As measured, MgTe (F-43m) has a band gap of 3.67 eV (2 K).
Task: estimate the mBJ result for NaCl-type magnesium telluride.
Answer: calculated energy band gap 1.13 eV

Q: What does DD-RSH-CAM give for Ca2ZnO3 (P-3m1)?
A: The calculated energy band gap is 6.28 eV.

Task: estimate the DFT-PBEsol result for CdHgMgO4Sn (Cm).
Answer: calculated energy band gap 0.00 eV

Task: estimate the GW (G0W0@PBE) result for the Ni-Ta compound NiTa (P4/nmm).
Answer: calculated energy band gap 0.00 eV

Task: estimate the DFT-r2SCAN result for Cs4GeS6Si (Cm) (at 8 GPa).
Answer: calculated energy band gap 3.04 eV

Task: estimate the DFT-HSE06 result for LuAP (R-3c) (in the LaAlO3 lattice).
Answer: calculated energy band gap 6.11 eV

Experiment gives unstrained TiO2 (anatase, I41/amd) a band gap of 3.2 eV (bulk).
Task: estimate the DFT-HSE06 result for anatase (titanium dioxide) (biaxial ε∥ = +2%, (100) plane).
Answer: calculated energy band gap 3.67 eV

Q: What does ωB97X give for ordered Sn0.25Si0.375Ge0.375 (Pm) (under uniaxial strain of +2% in the [001] direction, other dimensions fixed)?
A: The calculated energy band gap is 4.84 eV.

Q: What does evGW0@PBEsol give for magnesium zinc oxide (Mg2ZnO3) (I4/mmm) (-2.4% uniaxial strain parallel to [110]) (remark: doubtful: differences from other cells or methods may come from unequal k-meshes, smearings or other settings)?
A: The calculated energy band gap is 4.91 eV.

In the lab, Y2O3 (Ia-3) at ambient pressure shows an optical gap of 5.61 eV (polycrystal, Tauc analysis of the UV absorption edge).
Q: What does PBEsol+SOC give for A-type yttrium oxide (P-3m1) (at 8 GPa)?
A: The calculated energy band gap is 4.17 eV.

Task: estimate the SCAN result for ThCr2Si2-type As2LaNi2.
Answer: calculated energy band gap 0.00 eV

Q: What does DFT (LDA) give for hafnium molybdenum platinum sulfide (HfMoPtS6) (P3m1)?
A: The calculated energy band gap is 0.00 eV.

Task: estimate the TM result for ordered Ga0.2Al0.8P (I-4) (biaxial ε∥ = -0.5%, (110) plane).
Answer: calculated energy band gap 1.52 eV

Task: estimate the DFT (LDA) result for MgLa2TiO6 (C2/m) (+1.2% uniaxial strain along [001]).
Answer: calculated energy band gap 3.07 eV

Task: estimate the DFT-PBEsol result for CaGe2Al2 (P4/nmm).
Answer: calculated energy band gap 0.00 eV

Q: What does DFT-PBEsol give for Ge3S2Se4Sn3 (P-3m1)?
A: The calculated energy band gap is 0.00 eV.

Q: What does DFT-r2SCAN give for rubidium palladium oxide (Rb2PdO2) (Immm)?
A: The calculated energy band gap is 1.49 eV.

Task: estimate the TASK result for Ba5OSb2Se (P4/mmm).
Answer: calculated energy band gap 1.76 eV

Task: estimate the HISS result for the Mn-Au-Ga compound MnAu2Ga (Fm-3m) (+2.4% uniaxial strain parallel to [110]).
Answer: calculated energy band gap 0.00 eV

Q: What does DSH give for SrO2 (P42/mnm)?
A: The calculated energy band gap is 7.29 eV.

Task: estimate the PBEsol+SOC result for the Nb-V-Fe compound NbVFe (Imma) (biaxial ε∥ = +2.4%, (010) plane).
Answer: calculated energy band gap 0.00 eV

Q: What does HISS give for HfPSe (Immm)?
A: The calculated energy band gap is 0.00 eV.

Q: What does DFT-PBEsol give for NaCuS (P4/nmm)?
A: The calculated energy band gap is 0.35 eV.

Task: estimate the DFT-HSE06 result for Co8N (Fm-3m).
Answer: calculated energy band gap 0.00 eV